DFT results

We ran r2SCAN meta-GGA on Sc5Pt4Si (space group P4/mmm) and found that its crystal density is 9.608 g/cm3, its average nearest-neighbor distance is 2.836 Å, its a-axis lattice constant is 3.308 Å, its c is 16.32 Å and its average Si-site bond length (8 nearest neighbors) is 2.848 Å.

We ran MACE-MPA-0 (machine-learned potential) on MoCo2PtSi5 (space group Cm) and found that its atomic volume is 14.6 Å3/atom.

When cubic perovskite BaNbO3 (space group Pm-3m) (at 3 GPa) is calculated with DFT (PBEsol), the DOS within ~0.2 eV of EF is 0.240 states/eV per atom.

We ran DFT (PBEsol) on CrVF6 (space group R-3) (with the lattice vectors of CrMoF6) and found that its largest on-site spin moment is 2.914 μB.

We ran PET-OMat-S (machine-learned potential) on CoCuP (space group F-43m) and found that its atomic volume is 12.4 Å3/atom.

When CdSn3O4 (space group P4mm) (on the lattice of MgSn3O4) is calculated with rev-vdW-DF2, the DOS within ~0.4 eV of EF is 0.141 states/eV per atom.

When TaPt3Se8 (space group C2/m) (-0.8% axial strain in the [001] direction) is calculated with DFT-LDA, the DOS within ~0.4 eV of EF is 0.303 states/eV per atom.

We ran HSE06+BSE on Na2AgPS4 (space group I-4) (with the lattice vectors of Na2AgAsS4) and found that its EB of the lowest-lying direct exciton is 0.436 eV.

We ran TM on Sc2Ti6AsP3 (space group Amm2) and found that its DOS within ~0.4 eV of EF is 0.784 states/eV per atom.

We ran PBE0 on In4GaAlAs6 (space group Cm) and found that its calculated lowest direct band-gap energy E_dir is 1.353 eV.

When PtSnMoSe6 (space group P3m1) is calculated with rev-vdW-DF2, the DOS within ~0.2 eV of EF is 0.248 states/eV per atom.

When ordered InAs0.875Sb0.125 (space group P-4m2) is calculated with SevenNet-0 (machine-learned potential), the formation energy is -0.21 eV/atom.

We ran HSE06 hybrid DFT on corundum-type In2S3 and found that its atomic volume is 22.1 Å3/atom. As measured, it has a volume of 21.83 Å³/atom (diffraction).

When GaBN2 (space group P-4m2) (+2% axial strain in the [110] direction) is calculated with HSE06 hybrid DFT (remark: doubtful: the result may have an error that comes from the set-up or the analysis), the CBM effective mass is 0.44 m0.

We ran r2SCAN meta-GGA on AgSc2AsSe2 (space group I-4m2) and found that its CBM effective mass is 1.15 m0.

We ran HSE06 hybrid DFT on SnGe11 (space group C222) (biaxially strained by -0.5% in the (010) plane) and found that its calculated bandgap is 0.47 eV.

We ran DFT-LDA on CrHf2Pd (space group Fm-3m) and found that its DOS within ~0.2 eV of EF is 0.709 states/eV per atom.

When BaMn2Ge2 (space group I4/mmm) is calculated with r2SCAN meta-GGA, the DOS within ~0.2 eV of EF is 0.662 states/eV per atom, the spin polarization near the Fermi level is 4.57 % and the largest on-site spin moment is 3.083 μB. Experiment gives it an ordered moment of 3.66 μB (for Mn, 2 K, neutron powder diffraction).

We ran r2SCAN meta-GGA on Co3PdTe8 (space group C2/m) (-0.8% axial strain in the [010] direction) and found that its largest Co–ligand distance in the first coordination shell is 2.574 Å and its average transverse strain is 0.297 %.

When BaOsF6 (space group R-3m) (at 10 GPa) is calculated with r2SCAN+D3(BJ)-ATM, the calculated bandgap is 0.61 eV.

When P (space group Pa-3) (at 1.5 GPa) is calculated with r2SCAN+D3(BJ), the crystal density is 3.718 g/cm3, the average nearest-neighbor distance is 2.401 Å, the minimum distance from P to its nearest neighbors is 2.401 Å, the largest P–ligand distance in the first coordination shell is 2.401 Å and the volumetric strain is -60.48 %. Measurements on P (white, I-43m) at ambient pressure find a density of 1.85 g/cm³.

We ran r2SCAN meta-GGA on Cs6RbKAu4P4 (space group Cm) and found that its hole eff. mass (directional harmonic avg.) is 1.151 m0.

We ran r2SCAN+rVV10 on 2H-WTe2 (space group P63/mmc) (at 3 GPa) and found that its atomic volume is 24.2 Å3/atom.

When ordered MgSb0.5As1.5 (space group Cmc21) (at 0.5 GPa) is calculated with M08-HX, the calculated bandgap is 3.10 eV.

When Hf4RhCu (space group Cmmm) is calculated with PET-MAD-S 1.6 (machine-learned potential), the bulk modulus B is 125 GPa.

When ScAuAg (space group I4mm) is calculated with r2SCAN meta-GGA, the a-axis lattice constant is 3.538 Å, the c is 8.815 Å, the crystal density is 10.53 g/cm3 and the average nearest-neighbor distance is 2.871 Å.

We ran PET-MAD-S 1.6 (machine-learned potential) on PbTaNbV2O11 (space group R3m) (biaxially strained by -2% in the (0001) plane) and found that its atomic volume is 14.9 Å3/atom.

We ran r2SCAN meta-GGA on MnF3 (space group Pm-3m) (ferromagnetic order) and found that its DOS within ~0.4 eV of EF is 0.134 states/eV per atom, its spin polarization near the Fermi level is 100 % and its largest on-site spin moment is 3.446 μB. Experimentally, MnF3 (monoclinic, C2/c) has an ordered moment of 4 μB (for Mn, neutron diffraction).

We ran LDA (VWN) on AuPb (space group P21/m) and found that its calculated bandgap is 0.00 eV.

When LiScTe2 (space group Pmma) is calculated with PET-MAD-S 1.6 (machine-learned potential), the atomic volume is 26.3 Å3/atom.

When CSi7 (space group P-4m2) (uniaxial strain ∥ [110]: +3%, transverse dimensions constant) is calculated with r2SCAN meta-GGA, the average nearest-neighbor distance is 2.241 Å, the minimum distance from C to its nearest neighbors is 2.103 Å and the largest C–ligand distance in the first coordination shell is 2.103 Å.

We ran TM on Cs2Ca2H2Cl3F (space group Cmcm) and found that its CBM effective mass is 0.59 m0.